First-principles data

Crystal; Space group; Case; Theory; Calculated Eg [eV]; expt.
hexagonal antiperovskite NaBa3N; -; -; HSE06; 0.00; band gap = 0 eV (metallic, no gap)
AgSbSe2; P4/mmm; +1.5% uniaxial strain along [110]; PBE; 0.00; unstrained AgSbSe2 (Fm-3m): band gap = 0.58 eV (298 K)
CdZn3SSe3; R3m; +1% uniaxial strain along [1-100]; PBE0@PBE; 2.78; -
WMo3S8; Pmm2; -; LDA; 0.81; -
TiTaSi4; Pmma; -; r²SCAN; 0.00; -
NbAu7; Im-3m; -; PBE; 0.00; -
Pb2BiNbO6; Amm2; uniaxial [001] strain of -2%; PBE; 1.90; -
ScInY2O6; R3; -3% biaxial strain in the (10-10) plane; r²SCAN0; 6.63; -